Bi2S3O12 (C2/c), substitutional arsenic on the bismuth site (As_Bi), 1/4 substitution
functional: BEEF-vdW
calculated width of the largest electronic gap close to EF: 4.543 eV
calculated HOMO-LUMO gap: 4.543 eV

TaNb2N3 (Imm2)
functional: r2SCAN+D3(BJ)
DOS within ~0.4 eV of EF: 0.097 states/eV per atom

Zr5Te4 (I4/m), substitutional lutetium on the zirconium site (Lu_Zr) (7-fold site), 1/15 substitution
functional: r2SCAN+SOC
DOS within ~0.4 eV of EF: 0.653 states/eV per atom

RuOsTe2Se2 (C2)
functional: PBEsol
mean atomic volume: 20.5 Å3/atom

MoSSe, sheet
functional: r2SCAN
calculated width of the largest electronic gap close to EF: 1.576 eV
calculated HOMO-LUMO gap: 1.576 eV

W2IrRh, (110) film, ~8 Å thick, outermost Rh replaced by Cu
functional: PBEsol
⟨dNN⟩: 2.621 Å
vertical height h between the lowest and highest atoms: 5.589 Å
distance from a substituent to the closest unsubstituted atom of the slab: 2.606 Å

Hf2Fe2Zn (P4/mbm)
functional: PBEsol+DMFT
largest screened d-shell local moment in the paramagnetic phase: 0.555 μ_B
maximum short-time (τ = 0) d-shell moment: 1.836 μ_B

HfZrC2 (P3m1), Ta substituting for Zr (site 2 of 3), 1 in 9
functional: r2SCAN
DOS within ~0.4 eV of EF: 0.136 states/eV per atom

TiMo3S6Se2 (Pmm2), neutral molybdenum-on-titanium antisite defect (Mo_Ti), 48 atoms per supercell
functional: GFN1-xTB (tight binding)
remark: doubtful: it relaxed to a cell whose proportions differ from the given one's by over 8%
DOS within ~0.4 eV of EF: 0.490 states/eV per atom

AsSe (Fm-3m)
functional: r2SCAN
mean atomic volume: 21.4 Å3/atom
measured: AsSe (P21/c): volume = 26.65 Å³/atom (diffraction)

Mg8Ag2In (Imm2)
functional: optB86b-vdW
calculated E_gap: 0.00 eV

MoCr, (010) film, thickness ≈ 11 Å, indexed as {110} in the underlying cubic cell
functional: SOGGA
workfunction: 4.61 eV